Computed values

With r²SCAN, we obtain for Hg3Mn3S4Te2 in P3m1 a formation energy per atom of -0.52 eV per atom.
Calculations on intermetallic Pt7Al in Fm-3m with r²SCAN yield a formation energy per atom of -0.35 eV per atom.
With LDA (VWN), we obtain for r-boron nitride (at 6 GPa) a calculated direct gap Eg,dir of 4.617 eV. When BN (hexagonal (layered), P63/mmc) is measured, the smallest direct gap is 6.42 eV (film, 300 K, photocurrent excitation spectroscopy).
Calculations on the cobalt palladium nickel silicide CoPd2NiSi4 in Pm ((001) plane strained biaxially by -2%) with PBEsol yield a N(E) within ~0.4 eV of EF of 0.280 states/eV per atom, a strain energy of 11.63 meV/atom and an average in-plane stress (σxx + σyy)/2 (tensile > 0) of -7.159 GPa.
Calculations on Pb3Si3C8 in R3m with PBEsol yield a formation energy per atom of 1.10 eV per atom.
Calculations on intermetallic PtCo2 in Fd-3m (parallel spins) with vdW-DF2 yield a N(E) within ~0.2 eV of EF of 1.624 states/eV per atom, an electron spin polarization in an energy window around EF of -83.59 % and a largest single-site spin moment (m_max) of 1.809 Bohr magnetons.
Calculations on C3Si2 in R3m with rev-vdW-DF2 yield a N(E) within ~0.2 eV of EF of 0.138 states/eV per atom.
With HSE06, we obtain for the rubidium silver hafnium selenide Rb2Ag2HfSe4 in C222 (keeping the Rb2Ag2HfS4 lattice) a calculated direct gap Eg,dir of 3.056 eV.